Hg2Be3S3Te2 in No. 160 by PBEsol → volume per atom 21.3 Å3/atom
Cd2OTe in No. 122, (001) plane strained biaxially by -1.5% by PET-OMat-S (machine-learned potential) → volume per atom 24.6 Å3/atom
BaRhSi3 in No. 107 by r2SCAN+SOC → volume per atom 19.4 Å3/atom
Ti2HfC3 in No. 71 by HISS → volume per atom 10.8 Å3/atom
TiPd2Cd in No. 123 by optB86b-vdW → volume per atom 16.5 Å3/atom
KCaP in P-62m by optB88-vdW → volume per atom 27.7 Å3/atom
NaGaO2 in No. 122 by r2SCAN+D3(BJ) → volume per atom 12.6 Å3/atom [measured: NaGaO2 (Pna21): volume 13.12 Å³/atom (diffraction)]
Sn2SSeTe2 in No. 156, (0001) plane strained biaxially by -2% by r2SCAN+D3(BJ) → volume per atom 27.5 Å3/atom
MnNi2CuN in P4/mmm by r2SCAN (remark: not the ground state) → volume per atom 10.8 Å3/atom
cubic YOH in No. 216 by r2SCAN → volume per atom 12.2 Å3/atom
In3AlGa3SbAs6 in Cm by PBEsol → volume per atom 25.7 Å3/atom
Sc6InN7 in No. 71 by PBEsol → volume per atom 11.4 Å3/atom